Computed values

| Formula | Symmetry | System | Functional | Remark | Result | observed |
|---|---|---|---|---|---|---|
| Pt<sub>2</sub>GeSi | Pmc2<sub>1</sub>, orthorhombic | - | MACE-MPA-0 (machine-learned potential) | - | shear modulus (Hill average) 52.46 GPa; Young's modulus (Hill average) 142.4 GPa; Poisson's ratio (Hill average) 0.357; longitudinal speed of sound in a polycrystal 4.304 km/s; transverse speed of sound in a polycrystal 2.027 km/s; elastic Debye temperature 269.8 K | - |
| CoCu<sub>3</sub>Al<sub>4</sub> | P3m1, trigonal | - | PET-OMat-S (machine-learned potential) | - | shear modulus (Hill average) 38.09 GPa; Young's modulus (Hill average) 102.3 GPa; elastic constant C11 169.8 GPa; elastic constant C12 91.56 GPa; elastic constant C13 75.51 GPa; elastic constant C33 157.8 GPa | - |
| In2Al2SbAs3 | Pm | - | DFT-LDA | - | shear modulus (Hill average) 31.42 GPa; Young's modulus (Hill average) 80.69 GPa; Poisson's ratio (Hill average) 0.284; Vickers hardness (empirical estimate) 4.744 GPa; longitudinal speed of sound in a polycrystal 4.582 km/s | - |
| V<sub>3</sub>C<sub>2</sub> | Pnma, orthorhombic | - | MACE-MPA-0 (machine-learned potential) | - | shear modulus (Hill average) 129.0 GPa; Young's modulus (Hill average) 341.1 GPa; Poisson's ratio (Hill average) 0.322; longitudinal speed of sound in a polycrystal 9.036 km/s; transverse speed of sound in a polycrystal 4.627 km/s; elastic Debye temperature 722.3 K | - |
| Ga<sub>3</sub>NAs<sub>2</sub> | I-4m2, tetragonal | at the lattice parameters of Al<sub>3</sub>NAs<sub>2</sub> | DFT (PBEsol) | - | shear modulus (Hill average) 48.47 GPa; Young's modulus (Hill average) 126.0 GPa; elastic constant C11 182.3 GPa; elastic constant C12 59.20 GPa; elastic constant C13 82.18 GPa; elastic constant C33 134.8 GPa | - |
| cubic barium stannate | - | - | PET-OMat-S (machine-learned potential) | - | shear modulus (Hill average) 87.35 GPa; Young's modulus (Hill average) 215.1 GPa; elastic constant C11 247.9 GPa; elastic constant C12 76.22 GPa; elastic constant C44 88.35 GPa; Poisson's ratio (Hill average) 0.231 | shear modulus = 99.9 GPa (cubic, ceramic), Young's modulus = 244 GPa (cubic, ceramic, 298 K, about 95% dense), Poisson's ratio = 0.22 (ceramic, 298 K, 95% dense, derived from measured E and G) |
| YScInN<sub>3</sub> | P3m1, trigonal | - | PET-MAD-S 1.6 (machine-learned potential) | - | shear modulus (Hill average) 106.0 GPa; Young's modulus (Hill average) 264.3 GPa; elastic constant C11 339.5 GPa; elastic constant C12 98.81 GPa; elastic constant C13 83.32 GPa; elastic constant C33 352.4 GPa | - |
| Ga<sub>3</sub>As<sub>2</sub>Sb | I-4m2, tetragonal | - | PET-OMAD-S (machine-learned potential) | - | shear modulus (Hill average) 33.88 GPa; Young's modulus (Hill average) 84.87 GPa; elastic constant C11 108.5 GPa; elastic constant C12 22.04 GPa; elastic constant C13 42.01 GPa; elastic constant C33 85.40 GPa | - |
| PdAl2 | Fm-3m | - | PET-MAD-S 1.6 (machine-learned potential) | - | shear modulus (Hill average) 29.87 GPa; Young's modulus (Hill average) 82.51 GPa; elastic constant C11 154.2 GPa; elastic constant C12 96.63 GPa; elastic constant C44 30.61 GPa; Poisson's ratio (Hill average) 0.381 | - |
| ZrTaCoSi<sub>2</sub> | I-4m2, tetragonal | - | PET-OMat-S (machine-learned potential) | - | shear modulus (Hill average) 54.31 GPa; Young's modulus (Hill average) 146.8 GPa; elastic constant C11 221.3 GPa; elastic constant C12 144.6 GPa; elastic constant C13 112.4 GPa; elastic constant C33 300.8 GPa | - |
| bromargyrite (silver bromide) | - | starting from the halite prototype | DFT (r2SCAN) | - | shear modulus (Hill average) 10.11 GPa; Young's modulus (Hill average) 28.24 GPa; elastic constant C11 66.31 GPa; elastic constant C12 35.02 GPa; elastic constant C44 7.50 GPa; Poisson's ratio (Hill average) 0.396 | shear modulus = 8.8 GPa, Young's modulus = 25.3 GPa, C11 = 56.2 GPa (rock salt, single crystal), C12 = 33 GPa (rock-salt, single crystal, 300 K), C44 = 7.2 GPa (single crystal, 293 K, ultrasonic), Poisson's ratio = 0.398 (rock salt, 298 K, Hill average of single-crystal constants, ultrasonic pulse) |
| In<sub>2</sub>GaSb<sub>3</sub> | P3m1, trigonal | - | PET-MAD-S 1.6 (machine-learned potential) | - | shear modulus (Hill average) 23.10 GPa; Young's modulus (Hill average) 59.00 GPa; elastic constant C11 78.25 GPa; elastic constant C12 28.13 GPa; elastic constant C13 24.47 GPa; elastic constant C33 86.98 GPa | - |
| cubic SrRuO3 | Pm-3m | - | PET-OMat-S (machine-learned potential) | - | shear modulus (Hill average) 60.65 GPa; Young's modulus (Hill average) 160.4 GPa; elastic constant C11 237.9 GPa; elastic constant C12 106.2 GPa; elastic constant C44 57.43 GPa; Poisson's ratio (Hill average) 0.322 | SrRuO3 (Pnma): shear modulus = 60.1 GPa (sound velocities), Young's modulus = 161 GPa (sound velocities), Poisson's ratio = 0.343 (polycrystal, 97% dense, ultrasonic pulse-echo) |
| WCoCuAl | Pmm2, orthorhombic | - | MACE-MPA-0 (machine-learned potential) | doubtful: it relaxed to a cell whose proportions differ from the given one's by over 8% | shear modulus (Hill average) 75.39 GPa; Young's modulus (Hill average) 202.9 GPa; Poisson's ratio (Hill average) 0.345; longitudinal speed of sound in a polycrystal 5.486 km/s; transverse speed of sound in a polycrystal 2.666 km/s; elastic Debye temperature 378.9 K | - |
| In5NP3As | Cc | Cc order with 47% unlike pairs | PET-OMat-S (machine-learned potential) | - | shear modulus (Hill average) 31.06 GPa; Young's modulus (Hill average) 79.70 GPa; highest zone-centre vibration of the computed cell 464.7 cm⁻¹; energy relative to the Cm order -0.057 meV/atom | - |
| Zn2SeTe | R-3m | - | MACE-MPA-0 (machine-learned potential) | - | shear modulus (Hill average) 27.90 GPa; Young's modulus (Hill average) 72.24 GPa; elastic constant C11 93.02 GPa; elastic constant C12 40.08 GPa; elastic constant C13 40.38 GPa; elastic constant C33 100.0 GPa | - |
| Hf3Zr2N5 | R-3m | - | SevenNet-0 (machine-learned potential) | - | shear modulus (Hill average) 95.32 GPa; Young's modulus (Hill average) 256.0 GPa; elastic constant C11 393.2 GPa; elastic constant C12 200.6 GPa; elastic constant C13 223.2 GPa; elastic constant C33 362.7 GPa | - |
| TiNiGe | F-43m, cubic | at the lattice parameters of TiNiSn | DFT (PBEsol) | - | shear modulus (Hill average) 64.01 GPa; Young's modulus (Hill average) 151.7 GPa; elastic constant C11 149.5 GPa; elastic constant C12 45.80 GPa; elastic constant C44 73.71 GPa | - |
| BiAsSeTe2 | R3m | - | PET-MAD-S 1.6+D3(BJ) (machine-learned potential) | - | shear modulus (Hill average) 19.04 GPa; Young's modulus (Hill average) 47.91 GPa; elastic constant C11 72.89 GPa; elastic constant C12 21.97 GPa; elastic constant C13 20.60 GPa; elastic constant C33 39.15 GPa | - |
| AgYS<sub>2</sub> | R-3m, rhombohedral | - | DFT (PBE) | - | shear modulus (Hill average) 12.43 GPa; Young's modulus (Hill average) 35.03 GPa; Poisson's ratio (Hill average) 0.409 | - |
| 6H-silicon carbide | P6<sub>3</sub>mc, hexagonal | - | revPBE | - | shear modulus (Hill average) 186.6 GPa; Young's modulus (Hill average) 432.2 GPa; elastic constant C11 481.7 GPa; elastic constant C12 102.8 GPa; elastic constant C13 48.58 GPa | shear modulus = 183 GPa (α (mainly 6H), ceramic, pressureless sintered with B, residual graphite, density 3.163 g/cm3, ultrasonic wave speeds), Young's modulus = 470 GPa (6H, single crystal, 298 K, indentation on basal plane; platelets with minor 4H, indentation elastic recovery), C11 = 500 GPa (6H, single crystal, 298 K, mixed polytype specimen, predominantly 6H), C12 = 92 GPa (6H, 70 to 300 K), C13 = 52 GPa (6-layer polytype, single crystal, 300 K) |
| PbZnS<sub>2</sub> | R-3m, rhombohedral | - | DFT-LDA | - | shear modulus (Hill average) 14.47 GPa; Young's modulus (Hill average) 37.49 GPa; elastic constant C11 84.05 GPa; elastic constant C12 32.07 GPa; elastic constant C13 17.12 GPa | - |
| RuP<sub>2</sub> (ruthenium diphosphide) | Pnnm, orthorhombic | at the lattice parameters of RuAs<sub>2</sub> | DFT (PBEsol) | - | shear modulus (Hill average) 107.8 GPa; Young's modulus (Hill average) 233.6 GPa; Poisson's ratio (Hill average) 0.083; longitudinal speed of sound in a polycrystal 6.600 km/s; transverse speed of sound in a polycrystal 4.450 km/s | - |
| YAl<sub>7</sub>N<sub>8</sub> | Cmmm, orthorhombic | - | SevenNet-0 (machine-learned potential) | - | shear modulus (Hill average) 145.9 GPa; Young's modulus (Hill average) 371.0 GPa | - |